First-principles data

According to r2SCAN meta-GGA, NbMn2C2 [R-3m] has a maximum atomic magnetic moment μ_max of 2.39 Bohr magnetons, a spontaneous magnetization of 1.03 T, an absolute spin polarisation at the Fermi level of 12 % and an energy gain of the FM state over the most stable alternative spin configuration of 46 meV per magnetic atom.
According to r2SCAN meta-GGA, CaTi5Ag [P21/m] has a maximum atomic magnetic moment μ_max of 0.77 Bohr magnetons, a spontaneous magnetization of 0.00 T and an absolute spin polarisation at the Fermi level of 0.00 %.
According to r2SCAN meta-GGA, Mn4Fe5 [I4/mmm] has a maximum atomic magnetic moment μ_max of 3.73 Bohr magnetons.
According to r2SCAN meta-GGA, BaVSe4 [Pna21] (remark: the magnetic order is undecided) has a maximum atomic magnetic moment μ_max of 1.28 Bohr magnetons and a spontaneous magnetization of 0.00 T.
At the r2SCAN meta-GGA level, K3Ba3Fe8Co4As12 [Cmmm] shows a maximum atomic magnetic moment μ_max of 2.83 Bohr magnetons, a spontaneous magnetization of 0.00 T and an absolute spin polarisation at the Fermi level of 0.00 %.
According to r2SCAN meta-GGA, YbCuO2 [P4/mmm] (remark: the magnetic order is undecided) has a maximum atomic magnetic moment μ_max of 0.46 Bohr magnetons, a spontaneous magnetization of 0.12 T, an absolute spin polarisation at the Fermi level of 89 % and an energy gain of the FM state over the most stable alternative spin configuration of 0.0 meV per magnetic atom.
At the r2SCAN+rVV10 level, MgCoS2 [Pmn21] shows a maximum atomic magnetic moment μ_max of 2.16 Bohr magnetons and a spontaneous magnetization of 0.00 T.
According to r2SCAN+U, Ni2CoMoO6 [Pna21] has a maximum atomic magnetic moment μ_max of 2.55 Bohr magnetons and an energy gain of the FM state over the most stable alternative spin configuration of -15 meV per magnetic atom.
At the r2SCAN+U level, Sr2YCoO5 [P4/mmm] (remark: the magnetic order is undecided) shows a maximum atomic magnetic moment μ_max of 2.07 Bohr magnetons, a spontaneous magnetization of 0.00 T, an absolute spin polarisation at the Fermi level of 0.00 % and an energy gain of the FM state over the most stable alternative spin configuration of -1 meV per magnetic atom.
According to r2SCAN+U+rVV10, FeSb3O6 [Ia-3] has a maximum atomic magnetic moment μ_max of 3.96 Bohr magnetons, a spontaneous magnetization of 0.00 T and an energy gain of the FM state over the most stable alternative spin configuration of -19 meV per magnetic atom.
At the r2SCAN+rVV10 level, Ga2IrO5 [P2/m] (remark: the magnetic order is undecided) shows a maximum atomic magnetic moment μ_max of 0.45 Bohr magnetons, a spontaneous magnetization of 0.00 T, an absolute spin polarisation at the Fermi level of 0.00 % and an energy gain of the FM state over the most stable alternative spin configuration of -3 meV per magnetic atom.
At the r2SCAN meta-GGA level, Cu2RuO4 [P2/m] shows a maximum atomic magnetic moment μ_max of 0.88 Bohr magnetons and a spontaneous magnetization of 0.00 T.
According to r2SCAN meta-GGA, orthorhombic MnNiGe has a maximum atomic magnetic moment μ_max of 3.53 Bohr magnetons, a spontaneous magnetization of 0.98 T, an absolute spin polarisation at the Fermi level of 3 % and an energy gain of the FM state over the most stable alternative spin configuration of 6 meV per magnetic atom.
At the r2SCAN+rVV10 level, troilite (FeS) [P-62c] shows a maximum atomic magnetic moment μ_max of 3.16 Bohr magnetons, a spontaneous magnetization of 0.00 T and an energy gain of the FM state over the most stable alternative spin configuration of -297.3 meV per magnetic atom. Experiment gives it an ordered moment of 3.21 μB (for Fe).
At the r2SCAN+U level, CuZnV2O6 [C2] shows a maximum atomic magnetic moment μ_max of 0.80 Bohr magnetons, a spontaneous magnetization of 0.11 T and an energy gain of the FM state over the most stable alternative spin configuration of -33.3 meV per magnetic atom.
At the r2SCAN+rVV10 level, NiAs-type chromium(II) selenide (remark: the magnetic order is undecided) shows a maximum atomic magnetic moment μ_max of 3.69 Bohr magnetons, a spontaneous magnetization of 1.23 T, an absolute spin polarisation at the Fermi level of 100 % and an energy gain of the FM state over the most stable alternative spin configuration of 1 meV per magnetic atom. Experiment gives it an ordered moment of 2.9 μB (powder, for Cr, in the basal plane, neutron diffraction).